{"formula": "monoclinic KSbI4", "sg": "C2/m", "case": "-0.75% biaxial strain parallel to (100)", "xc": "HSE06+D3", "calculated Eg [eV]": 2.11}
{"formula": "orthorhombic calcium titanium oxide (Ca3Ti2O7)", "sg": "Imm2", "xc": "HSE06", "calculated Eg [eV]": 3.88, "experimental value": "Ca3Ti2O7 (Cmc21): band gap 3.94 eV (single crystal, 300 K, optical absorption)"}
{"formula": "TaCoSi", "sg": "Cmcm", "xc": "PET-OMat-S (machine-learned potential)", "elastic Debye temperature θD [K]": 474.8}
{"formula": "W3Pb", "sg": "Pm-3n", "case": "+1% biaxial strain in the (111) plane", "xc": "PBEsol", "electronic density of states near the Fermi level (within about 0.2 eV) [states/eV per atom]": 0.574, "energy difference ΔE with respect to the unstrained lattice [meV atom⁻¹]": 2.855, "mean in-plane stress σ∥ (positive = tensile) [GPa]": 2.704}
{"formula": "monoclinic strontium gallium arsenide (Sr3Ga2As4)", "sg": "C2/m", "xc": "PET-OMAD-S (machine-learned potential)", "arithmetic mean of the Voigt and Reuss shear moduli [GPa]": 14.30, "E_VRH [GPa]": 38.01, "Poisson's ratio (Hill)": 0.329, "polycrystalline longitudinal sound velocity [km s⁻¹]": 3.329, "transverse sound velocity vt of the polycrystalline aggregate [km s⁻¹]": 1.682, "elastic Debye temperature θD [K]": 190.4}
{"formula": "MgVRh2", "sg": "Fm-3m", "xc": "LDA", "calculated Eg [eV]": 0.00}
{"formula": "hexagonal Co-Ni compound CoNi5", "sg": "P-62m", "case": "-2% biaxial strain parallel to (0001)", "xc": "r2SCAN", "net spin moment [μB/atom]": 0.89}
{"formula": "monoclinic AuPTe", "sg": "Cm", "xc": "LDA", "mean carrier speed at the Fermi energy [10⁵ m/s]": 6.689}